DFT results

Calculations on cubic Mn4FeRu3Ni4Sn4 (space group P-43m) with MACE-MPA-0 (machine-learned potential) yield a volume of 14.5 Å³ per atom.

With hybrid DFT (HSE06), we obtain for hexagonal Y3FeGa5 (space group P-62m) (remark: doubtful) a volume of 19.9 Å³ per atom.

With DFT (PBEsol), we obtain for 27H-carborundum (+0.5% uniaxial deformation along [11-20]) a volume of 10.4 Å³ per atom. In experiments on unstrained SiC (R3m), the volume is 10.36 Å³/atom (diffraction).

Calculations on tetragonal LaRuC2 (space group P4_1) with PET-OMAD-S (machine-learned potential) yield a volume of 14.8 Å³ per atom.

With rev-vdW-DF2, we obtain for monoclinic MgPb2I6 (space group C2/m) a volume of 40.1 Å³ per atom.

Calculations on V2GaC (space group P63/mmc) with DFT (PBEsol) yield a volume of 11.6 Å³ per atom.

Calculations on PbFCl-type CaFCl ((001)-plane biaxial strain: -2.4%) with hybrid DFT (HSE06) yield a volume of 17.7 Å³ per atom. As measured, unstrained CaFCl (P4/nmm) has a volume of 17.23 Å³/atom (diffraction).

With MACE-MPA-0 (machine-learned potential), we obtain for orthorhombic La2CuN3 (space group Immm) a volume of 15.1 Å³ per atom.

Calculations on zincite (zinc monoxide) with DFT (r2SCAN) yield a volume of 11.9 Å³ per atom. Experimentally, it has a volume of 11.90 Å³/atom (293 K, diffraction).

With HISS+SOC, we obtain for monoclinic RbLiAg2Se2 (space group C2/m) a volume of 33.0 Å³ per atom.

Calculations on tetragonal Yb2Sc2O (space group P4/mmm) (at 8 gigapascals) with r2SCAN-L yield a volume of 19.2 Å³ per atom.

Calculations on trigonal ordered Ga0.875Al0.125Se (space group P3m1) with r2SCAN+D3(BJ) yield a volume of 24.6 Å³ per atom.

With PET-MAD-S 1.6 (machine-learned potential), we obtain for tetragonal Rb2GeH5F (space group I4mm) a volume of 16.3 Å³ per atom.

Calculations on trigonal Rh3NiGa2 (space group P-3m1) (-3% uniaxial deformation along [1-100]) with DFT (r2SCAN) yield a volume of 13.1 Å³ per atom.

Calculations on trigonal KNaZnCdSbAs (space group P3m1) with DFT (PBEsol) yield a volume of 26.9 Å³ per atom.

With HSE06+D3, we obtain for trigonal Ga3AlTeSe3 (space group P3m1) (at 3 gigapascals) a volume of 24.1 Å³ per atom.